Calculated properties

Compound	Space group	experiment	Functional	Volume [Å³/atom]
tetragonal GaSn2As	I-42d	-	r²SCAN	29.1
orthorhombic CoCu8	Immm	-	MACE-MPA-0 (machine-learned potential)	11.9
orthorhombic strontium zinc oxide	Pna21	SrZnO2 (Pnma): volume 13.90 Å³/atom (diffraction)	GGA-PBEsol	15.5
NiPd7Al8	R3	-	MACE-MPA-0 (machine-learned potential)	14.4
monoclinic Ca2Zr3O8	C2/m	-	rigid-ion Morse (force field)	14.6
orthorhombic CaIr2B2	Fddd	volume 14.59 Å³/atom (diffraction)	SevenNet-0 (machine-learned potential)	14.9
orthorhombic Cd5S3Te2	Imm2	-	Stillinger-Weber (force field)	28.2
cubic Pd6Zn2B	Fm-3m	-	GGA-PBEsol	13.8
monoclinic Co5Ni4Ag3	Cm	-	MACE-MPA-0 (machine-learned potential)	12.8
rhombohedral Mg8LaSb6	R-3	-	r²SCAN	27.6
hexagonal calcium nitride chloride	P63/mmc	-	r²SCAN	19.0
SrNiGe2	Cmmm	-	GGA-PBEsol	19.4
monoclinic HfTeSe4	C2/m	-	optB88-vdW	27.3
monoclinic LaY5As5P	Cm	-	PET-MAD-S 1.6 (machine-learned potential)	25.1
tetragonal Ta3IrRu3Al	I4mm	-	r²SCAN	15.3
monoclinic Li4ZnN2	C2/m	-	PET-OMat-S (machine-learned potential)	10.5
RuNbO4	P-421m	-	r2SCAN+D3(BJ)-ATM	11.0
orthorhombic Ag2CuAlSn	Fmm2	-	r2SCAN+D3(BJ)	17.7
orthorhombic CdHg3ZnSe5	Imm2	-	r²SCAN	27.9
orthorhombic Ru2AgCu3	Amm2	-	r²SCAN	13.4
Ru4Rh	P-3m1	-	GGA-PBEsol	13.4
Mg7CdSi4	P-43m	-	r²SCAN	21.1
orthorhombic ZrMoGe	Pnma	-	PET-OMat-S (machine-learned potential)	17.6
monoclinic NiAg3Al	Cm	-	MACE-MPA-0 (machine-learned potential)	16.1